Computed values

Formula  Symmetry  System  experiment  Method  Remark  Result
GaZr2TaO8  I-4, No. 82  -  -  r2SCAN meta-GGA  -  net magnetic moment 0.00 μB per atom
La2Ni2S  R-3m, No. 166  (01-15) facet, spin-restricted  -  DFT (PBEsol)  -  work function 2.99 eV
GdSb17As6TeS35  P1, No. 1  -  -  HSE06 hybrid DFT  -  calculated band gap 1.93 eV
SrO2  I4/mmm, No. 139  -  volume 13.76 Å³/atom (diffraction)  r2SCAN+U+rVV10  -  volume 13.7 Å³ per atom
K2LiPtF5  P4/mmm  -  -  r2SCAN+rVV10  -  net magnetic moment 0.00 μB per atom
Ti6Ru6OsAl  C2/m, No. 12  -  -  r2SCAN meta-GGA  -  density 9.22 g/cm³; energy above competing phases -3 meV/atom; cohesive energy 6.40 eV/atom; states at Fermi level 0.22 per eV per atom
Nb2CP MAX phase  -  -  -  r2SCAN meta-GGA  -  bulk modulus 233 GPa
Pt2GaGe  Pmc21, No. 26  -  -  r2SCAN meta-GGA  -  volume 16.2 Å³ per atom
Li2HfN2  P-3m1, No. 164  -  -  r2SCAN+D4  -  shear modulus 131 GPa; Young's modulus 305 GPa
Ag2CdGeS4  Pc  -  Ag2CdGeS4 (orthorhombic, Pmn2_1, Pmn21): density 4.8334 g/cm³ (X-ray density)  r2SCAN meta-GGA  -  density 4.76 g/cm³; cohesive energy 3.26 eV/atom
KZr2Nb2Ge2O  P4/nmm, No. 129  -  -  r2SCAN meta-GGA  -  volume 18.9 Å³ per atom
Tc5FeRh2  Amm2, No. 38  -  -  r2SCAN meta-GGA  -  shear modulus 148 GPa; Young's modulus 377 GPa
Zn26CrO27  Fm-3m, No. 225  -  -  r2SCANh  -  calculated band gap 0.00 eV
Hf4Zr15N20  P-3m1, No. 164  (0001) facet  -  r2SCAN meta-GGA  -  work function 5.75 eV
Chevrel-phase LaMo6S8  -  -  -  r2SCAN meta-GGA  -  shear modulus 46 GPa; Young's modulus 117 GPa
KFe4Si3O12  P-1, No. 2  -  -  r2SCAN+U  -  net magnetic moment 0.00 μB per atom
Be3AsN  Pm-3m, No. 221  -  -  HSE06 hybrid DFT  -  calculated band gap 1.39 eV
Nb2CSe2  R-3m, No. 166  -  -  r2SCAN+rVV10  -  formation energy -0.89 eV per atom
SrCaNi  Cmcm  -  -  BEEF-vdW  -  formation energy -0.11 eV per atom
wurtzite-derived Mg2SbN3  Cmc21, No. 36  -  -  HSE06 hybrid DFT  -  calculated least direct gap 2.73 eV; calculated band gap with spin-orbit coupling 2.73 eV
KGaSe2  C2/c, No. 15  -  -  the study of doping limits (r2SCAN, against HSE06's band edges)  -  p-type doping limit above the valence-band top 0.09 eV; n-type doping limit below the conduction-band bottom 0.38 eV; higher doping limit 0.38 eV
YZr2N  P-3m1  -  -  r2SCAN meta-GGA  -  bulk modulus 103 GPa
CdZn2O3  R3m, No. 160  -  -  r2SCAN+rVV10  -  shear modulus 21 GPa; Young's modulus 60 GPa
K2PdS  Cmcm, No. 63  -  -  r2SCANh  -  calculated least direct gap 1.27 eV; density 3.63 g/cm³; energy above competing phases 25 meV/atom
Mg3Zn7F20  Cmmm, No. 65  (111) facet  -  r2SCAN meta-GGA  -  surface energy 0.78 J/m²
K2TlIn9Ga6O24  C2/m, No. 12  -  -  r2SCAN meta-GGA  -  shear modulus 67 GPa; Young's modulus 175 GPa
LiCaB9  C2/m, No. 12  -  -  r2SCAN meta-GGA  -  net magnetic moment 0.00 μB per atom
1T-SiTe2  P-3m1, No. 164  (0001) facet, slab: large  -  r2SCAN meta-GGA  -  adsorption energy of H by r2SCAN 0.60 eV; adsorption energy of OOH by r2SCAN 4.83 eV; adsorption energy of H less that of OOH by r2SCAN -4.22 eV
Sc2SnTe  I41/amd, No. 141  H_i defect  -  r2SCAN+rVV10  -  binding energy of one added H atom -0.38 eV; volume that one added H atom takes up 1.8 Å³; change of the cell's net moment with one H atom added 0.00 μB
CdAs2  I4122, No. 98  (211) facet  -  r2SCAN meta-GGA  may be polar  surface energy 0.63 J/m²
Sm2Mg2NiCuBi4  R3m, No. 160  (01-18) facet  -  r2SCAN meta-GGA  on the second side of (01−18), next to Ni and Sm  energy of H2's fragments side by side in r2SCAN -0.64 eV
V48Ga15BC16  Pmm2, No. 25  compare: mixture  -  DFT-LDA  -  volume in LDA 11.36 Å³ per atom; formation energy in LDA -0.481 eV per atom